First-principles data

We ran r2SCAN+D3 on antifluorite Mg2Sn (space group Fm-3m) and found that its volume per atom is 25 Å³/atom. When it is measured, the volume is 25.80 Å³/atom (diffraction). We ran revTPSS on tetragonal Ge3V5 (space group I4/mcm) and found that its volume per atom is 13 Å³/atom. As measured, Ge3V5 (P63/mcm) has a volume of 14.23 Å³/atom (diffraction). When cubic HfInPd2 (space group Fm-3m) is calculated with vdW-DF-cx, the volume per atom is 17 Å³/atom. We ran r2SCAN0 on monoclinic NiPS3 (space group C2/m) and found that its volume per atom is 20 Å³/atom. We ran revPBE+D3 on CsCl-type AgY and found that its volume per atom is 23 Å³/atom. As measured, AgY (Pm-3m) has a volume of 23.70 Å³/atom (diffraction). When cubic Mg2Si (space group Fm-3m) is calculated with DFT-r2SCAN, the volume per atom is 21 Å³/atom. Experiment gives Mg2Si (Fm-3m) a volume of 21.22 Å³/atom (diffraction). We ran DFT-HSE06 on AlCl3 (space group C2/m) and found that its volume per atom is 27 Å³/atom. When AlCl3 (C2/m) is measured, the volume is 22.09 Å³/atom (diffraction). When chalcopyrite AgGaTe2 is calculated with revPBE+D3, the volume per atom is 30 Å³/atom. Experiment gives it a volume of 29.51 Å³/atom (diffraction). We ran r2SCANh on full-Heusler Ni2SnTi and found that its volume per atom is 14 Å³/atom. Measurements on it find a volume of 14.11 Å³/atom (diffraction). We ran optB86b-vdW on C15 Laves phase CeIr2 and found that its volume per atom is 18 Å³/atom. When RuO2 (space group Pa-3) is calculated with AM05, the volume per atom is 9 Å³/atom. In the lab, RuO2 (P42/mnm) shows a volume of 10.46 Å³/atom (diffraction). We ran rev-vdW-DF2 on orthorhombic S3TaTl (space group Pnma) and found that its volume per atom is 23 Å³/atom. Experimentally, it has a volume of 22.97 Å³/atom (diffraction). We ran vdW-DF-cx on monoclinic AgIn3K2Se6 (space group C2/c) and found that its volume per atom is 30 Å³/atom. In the lab, it shows a volume of 29.69 Å³/atom (293 K, diffraction). We ran rVV10 on tetragonal SSiZr (space group P4/nmm) and found that its volume per atom is 18 Å³/atom. In the lab, it shows a volume of 16.86 Å³/atom (diffraction). We ran r2SCAN+D3 on α-H2Mg and found that its volume per atom is 10 Å³/atom. In experiments on it, the volume is 10.27 Å³/atom (diffraction). When MnO3Si clinopyroxene is calculated with AM05, the volume per atom is 12 Å³/atom. Experiment gives MnO3Si (P21/c) a volume of 11.39 Å³/atom (diffraction). We ran HSE06+D3 on C14 Mn2Ti and found that its volume per atom is 16 Å³/atom. Experiment gives it a volume of 13.27 Å³/atom (diffraction). We ran r2SCAN+D4 on orthorhombic Ga2Ru (space group Fddd) and found that its volume per atom is 14 Å³/atom. We ran B3LYP on orthorhombic CePt (space group Cmcm) and found that its volume per atom is 26 Å³/atom. When CePt (Cmcm) is measured, the volume is 23.78 Å³/atom (diffraction). When rocksalt IK is calculated with revPBE, the volume per atom is 50 Å³/atom. As measured, it has a volume of 44.09 Å³/atom (diffraction). We ran SCAN on Na2B8O13 (space group P21/c) and found that its volume per atom is 10 Å³/atom. Experiment gives Na2B8O13 (P21/c) a volume of 10.47 Å³/atom (diffraction). When orthorhombic Li2O3Si (space group Cmc21) is calculated with HSEsol, the volume per atom is 10 Å³/atom. In the lab, it shows a volume of 9.84 Å³/atom (diffraction). We ran vdW-DF3-opt2 on Tl3PS4 (space group Pnma) and found that its volume per atom is 27 Å³/atom. As measured, it has a volume of 26.53 Å³/atom (diffraction). When B1 BrNa is calculated with PBEsol, at 300 K with vibrations, on the crystal relaxed again in that, the volume per atom is 27 Å³/atom. Experiment gives it a volume of 26.64 Å³/atom (diffraction). We ran r2SCAN+rVV10 on orthorhombic O20P5Rb3Ti3 (space group Pca21) and found that its volume per atom is 14 Å³/atom. When MAX-phase CGeV2 is calculated with revPBE+D3, the volume per atom is 11 Å³/atom. We ran HSE06+D3 on fct FePt and found that its volume per atom is 14 Å³/atom. Measurements on it find a volume of 13.80 Å³/atom (diffraction). When tetragonal La2O2Te (space group I4/mmm) is calculated with vdW-DF2, the volume per atom is 24 Å³/atom. In the lab, it shows a volume of 22.26 Å³/atom (diffraction). We ran DFT-PBEsol on B2 AlSc (space group Pm-3m) and found that its volume per atom is 19 Å³/atom. We ran PBE+D3 on monoclinic Cl5KPb2 (space group P21/c) (remark: it relaxed far from the starting structure) and found that its volume per atom is 27 Å³/atom. In the lab, it shows a volume of 27.44 Å³/atom (diffraction). We ran DFT-r2SCAN on Ba6Al4(B6O13)(B6O14)(BO3)2 (space group P-1) and found that its volume per atom is 13 Å³/atom. Measurements on Ba6Al4(B6O13)(B6O14)(BO3)2 (P-1) find a volume of 12.44 Å³/atom (290 K, diffraction). When B2 HfRu (space group Pm-3m) is calculated with r2SCAN+D4, the volume per atom is 17 Å³/atom. When HfRu (Pm-3m) is measured, the volume is 16.90 Å³/atom (diffraction).